Simulation summary

Ca4 O5 Tl1 [#87] by r2SCAN+rVV10 => shear modulus 68 GPa, Young's modulus 170 GPa
barium monoferrite [#36] by PBEsol+DMFT at 600 K with no U on the anions => photon energy at which an insulator's absorption reaches 5 per μm by DMFT 3.1 eV, absorption coefficient at 633 nm by DMFT 0.0 per μm, reflectance at 633 nm by DMFT 11 %, gap of the paramagnet in DMFT's optics 2.4 eV, solar absorptance of a 200 nm film by DMFT 7.9 %
Ge1 Y2 [#189] by r2SCAN+rVV10 => magnetic moment 0.66 μB per atom
zinc-blende CdS [F-43m], temperature: 900, bands: hse06, carriers: holes, doping: 19 by AMSET without the carriers' screening of phonons (r2SCAN's bands fitted to HSE06's, with spin-orbit coupling) => Seebeck coefficient with 10¹⁹ holes per cm³ at 900 K by AMSET 546 μV/K, peak power factor with holes at 900 K by AMSET 20.1 μW/(cm K²), peak power factor with holes at 900 K by AMSET along the best axis 20.1 μW/(cm K²), ratio of the best axis's peak power factor with holes at 900 K by AMSET to the worst axis's at that doping 1.0, peak figure of merit with holes at 900 K for an assumed lattice 0.96
Al1 C1 N1 Si1 [#156] by r2SCAN => volume 10.4 Å³ per atom
In3 N2 Sc7 [#139], temperature: 300, mass of: In, mass: 45.0 by Boltzmann equation in the hybrid HSE06, with In's mass set to 45 => mean width of the phonons, as a share of their frequency, at 300 K by the Boltzmann equation in HSE06, with one element's mass changed 0.62 %, share of the lattice thermal conductivity that is tunnelling between modes at 300 K by the Boltzmann equation in HSE06, with one element's mass changed 1.26 %, share of the heat-carrying phonons' scattering that is by four-phonon collisions at 300 K by the Boltzmann equation in HSE06, with one element's mass changed 9.2 %, free path beyond which half of the heat is carried at 300 K by the Boltzmann equation in HSE06, with one element's mass changed 34.8 nm
Zr5Si3N [P63/mcm] by r2SCAN => formation energy -1.17 eV per atom
SrCrO4 [I41/a], (213) surface, no spin by r2SCAN => surface energy 0.47 J/m²
beta-trimagnesium diarsenide by r2SCAN => volume 21.2 Å³ per atom; vs experimental value: Mg3As2 (Pn-3m): volume = 22.70 Å³/atom (diffraction)
Al3 N4 Sc1 [#8] by evGW0 => theoretical band gap 5.62 eV
Al1 Rh1 Sc2 [#225], (331)-oriented surface by r2SCAN => surface energy 1.42 J/m²
Pd1 S1 Sn1 [#198] by a model fitted to full electron-phonon transport (PBEsol, on bands fitted to HSE06's, with spin-orbit coupling) (remark: not converged) => best power factor with holes, as a mean over directions, by a model fitted to full matrix elements 52 μW/(cm K²)
N-phase sodium niobium oxide by r2SCAN => lowest optical vibration 101 cm⁻¹, width of negative permittivity between 770 and 1250 cm⁻¹ 77.7 cm⁻¹
YPd2Si2 [I4/mmm] by PBEsol => magnetic moment 0.00 μB per atom
Sc2TiO5 [Cmcm] by r2SCANh => formation energy -3.70 eV per atom
FePd2 [I41/amd] by r2SCAN => formation energy -0.14 eV per atom